Calculated properties

With DFT-LDA, we obtain for a (110) slab of rock salt CaTe (Fm3̄m, no. 225) (6.7 Å thick film) an electron affinity (EA) of 2.91 eV. As measured, CaTe (Fm-3m) has an electron affinity of 3.53 eV (temperature dependence of conductivity and thermionic emission).
With DFT (PBEsol), we obtain for the (010) surface of LiC (Immm) (7.2 Å film) an electron affinity (EA) of 3.64 eV.